Simulation summary

formula & space group & system & theory & remark & theoretical band gap [eV] & expt. \\
\hline
DyAs & Fm3̄m & - & r2SCAN0 & 4f levels left out & 0.00 & - \\
spinel CdCr₂Se₄ & - & on the r2SCAN structure & mBJ & - & 1.18 & optical gap = 1.35 eV (spinel, 190 K, optical absorption edge) \\
wurtzite CdS & P63mc & on the r2SCAN+rVV10 structure & HSE06 with spin-orbit coupling & - & 2.21 & band gap = 2.42 eV (hexagonal) \\
Li₃NiCoMnO₆ & C2 & - & HSE06+D3 & - & 3.48 & - \\
monoclinic Sm₂O₃ & - & on the r2SCAN structure & DD-r2SCANH & 4f levels left out & 6.21 & Sm2O3 (B-form, C2/m): optical gap = 5.04 eV (film, 298 K, UV absorption edge) \\
Nd₃Ga₃Ge₂O₁₀S₃ & P6̄2c & on the r2SCAN structure & HLE17 & 4f levels left out & 3.85 & - \\
ilmenite FeTiO₃ & - & on the r2SCAN+U structure & G0W0@HSE06 & - & 2.49 & - \\
α-SnS & - & - & vdW-DF-cx & - & 0.65 & band gap = 1.08 eV (300 K, optical absorption) \\
magnesiochromite (MgCr₂O₄) & - & - & r2SCAN+U & - & 3.25 & MgCr2O4 (Fd-3m): band gap = 3.1 eV (nanostructure) \\
Cs2ZnGe3Te8 & P212121 & on the r2SCAN+rVV10 structure & HSE06 & - & 1.16 & band gap = 1.07 eV (orthorhombic) \\
orthorhombic ZnSiN2 & Pna21 & - & r2SCANh & - & 4.72 & - \\
BiTeCl & P6₃mc & on the r2SCAN+rVV10 structure & HSE06 & - & 1.81 & band gap = 0.77 eV (an absorption edge that doping may raise slightly, at 5 K, by infrared transmission, on thin flakes) \\
KAg₂SbS₄ & I4̄2m & - & r²SCAN & - & 0.72 & - \\
rhombohedral Sb₂Te₃ & - & - & HSE06+D3 & - & 0.20 & band gap = 0.3 eV (rhombohedral) \\
delta-CsPbI₃ & - & - & r2SCAN+rVV10 & - & 2.82 & - \\
TlTaS₃ & Pnma & on the r2SCAN structure & G0W0@r2SCAN & - & 1.41 & optical gap = 0.78 eV (at an unstated temperature) \\